First-principles data

## SrBi2O4 (No. 12), Lu incorporated on the Sr sublattice
a hydrogen-like model (on r2SCAN+rVV10's band mass) results
remark: a hydrogen-like estimate
HSE06 donor ionization energy: 0.03 eV
min(ET − EV, EC − ET) for the deepest defect level in HSE06: 0.03 eV

## BaWO4-II
r2SCAN+rVV10 results
shear modulus G: 39 GPa
tensile modulus: 100 GPa

## MgGaF5 (No. 20)
r2SCAN results
compression modulus: 89 GPa

## Bi3TaO7 (P-1)
r2SCAN results
compression modulus: 84 GPa

## Pt9Ga3B4(21-31) (No. 190)
r2SCAN results
surface energy per unit area: 1.6 J/m2

## AgZn2BO4 (No. 121)
an optimally tuned hybrid (PBE-based) results
tuned short-range exact-exchange admixture: 25.9 %
Wannier spread Ω of the orbital used for tuning: 0.96 Å²

## Ba7CuRu16O48 (Cm)
r2SCAN+U results
heat of formation: -1.4 eV per atom

## Co6AlSi (No. 123)
r2SCAN results
compression modulus: 208 GPa

## Hf4NbN4 (I4/m)
r2SCAN results
magnetic moment: 0.0 μB/atom

## Cs2KAuGe4(120) (No. 59)
r2SCAN results
remark: perhaps lowered by a distortion
surface energy per unit area: 0.2 J/m2

## Sc2Mo3O12(100) (No. 60)
the study of adsorption in HSE06 (starting from r2SCAN's structures) results
HSE06 adsorption energy of OH: 2.36 eV

## SrZn2P2(10-11) (No. 164)
r2SCAN+rVV10 results
electron affinity (semilocal DFT): 2.62 eV
ionisation energy I at the semilocal level: 3.66 eV
measured: SrZn2P2 (P-3m1): ionisation energy 5 eV (powder, photoelectron yield spectroscopy)

## MgMo2O4 (No. 227), start: r²SCAN
DFT (r2SCAN) results
Eg (r2SCAN starting point of G0W0): 1.52 eV

## Sc3IrO7 (No. 6)
r2SCAN results
largest site-resolved magnetic moment: 0.81 μ_B
saturation magnetic polarisation Js: 0.00 T

## Ca3SnN (Pm-3m)
r2SCAN results
shear modulus G: 39 GPa
tensile modulus: 95 GPa

## Li2GaBO4 (I-4)
r2SCAN results
theoretical electronic band gap: 5.3 eV

## NaMg31Ge16 (No. 217)
B3LYP results
theoretical electronic band gap: 0.0 eV

## In31AlN32 (No. 221)
r2SCAN, harmonic results
lowest zone-center optical phonon frequency from r2SCAN (imaginary modes shown as negative): 88 cm-1
r2SCAN frequency of the highest-lying Γ phonon before the LO-TO correction: 563 cm-1
min. cell-doubling phonon freq. (r2SCAN, imaginary as negative): 63 cm-1
r2SCAN most negative phonon frequency (0 if no imaginary modes): 0 cm-1
highest phonon frequency calculated with r2SCAN: 586 cm-1
mode-averaged phonon frequency ω_avg from the r2SCAN meta-GGA: 284 cm-1

## CrAs (No. 194)
r2SCAN results
density ρ: 6.31 g cm⁻³
E_hull (compound itself excluded from the hull): -107 meV per atom
cohesive energy (E_coh): 3.58 eV per atom
N(EF): 0.32 per eV per atom
measured: CrAs (B31 (MnP type), Pnma): density 6.81 g/cm³

## Tm5Pt3 (No. 193)
r2SCAN results
heat of formation: -1.2 eV per atom

## Pb4SnTe5 (No. 166)
the study of doping limits (r2SCAN+rVV10, against HSE06's band edges) results
n-type doping limit below the CBM: 0.30 eV
p-type Fermi-level pinning energy above the valence-band maximum: -0.27 eV

## Sr4HfO6 (No. 167)
r2SCAN results
density ρ: 6.02 g cm⁻³
E_hull (compound itself excluded from the hull): 66 meV per atom
cohesive energy (E_coh): 6.00 eV per atom

## Zr3SnN2(10-10) (No. 194)
RPBE results
remark: on (10−10), next to Zr
RPBE dissociative adsorption energy of N2 (adjacent fragments): -0.01 eV

## Fe2CoAl (Immm)
r2SCAN results
elongation of the crystal's equilibrium form: 1
Wulff shape flatness: 1.01
Wulff area fraction of the main facet family: 41 %
weighted surface energy γ̄ (Wulff shape): 2.352 J/m2
E_form (5 nm NP): -0.022 eV per atom
equilibrium morphology sphericity: 0.96

## Sc6Ga2N (Fm-3m), (110) surface
r2SCAN results
surface energy per unit area: 1.4 J/m2

## DyPdZn (No. 189)
r2SCAN results
remark: 4f moments left out
magnetic moment: 0.0 μB/atom

## Ag2Ga2TeSe3 (No. 5)
DD-RSH-CAM with spin-orbit coupling results
theoretical DD-RSH-CAM direct–fundamental gap difference Eg,dir − Eg: 0.00 eV

## Ta24W7Ga (Fm-3m)
r2SCAN results
density ρ: 17.06 g cm⁻³
E_hull (compound itself excluded from the hull): 43 meV per atom
cohesive energy (E_coh): 7.84 eV per atom
N(EF): 0.84 per eV per atom

## PbY4N3 (P63/mmc)
r2SCAN results
shear modulus G: 81 GPa
tensile modulus: 198 GPa

## LuGa15As12P4 (No. 160)
r2SCANh results
theoretical band gap with SOC: 1.72 eV
density ρ: 5.18 g cm⁻³
E_hull (compound itself excluded from the hull): 70 meV per atom

## Sn4TeS3(110) (No. 31)
band alignment in G0W0 (on r2SCAN's bands) results
G0W0 ionization potential: 4.82 eV
G0W0 electron affinity of the most stable surface: 3.98 eV

## Dy4Pd3AgBi4 (No. 215)
r2SCAN results
shear modulus G: 36 GPa
tensile modulus: 93 GPa